Computed values

| Crystal | Space group | Theory | Estimated Stokes shift of the Ce³⁺ emission [eV] | Estimated bandwidth of each component of the Ce³⁺ emission doublet at 300 K [meV] |
|---|---|---|---|---|
| Al2Mg4CaLi2N6 | P-1, no. 2 | an estimate of Ce³⁺'s light (PBEsol ΔSCF and a learned potential's force constants) | 0.17 | 177 |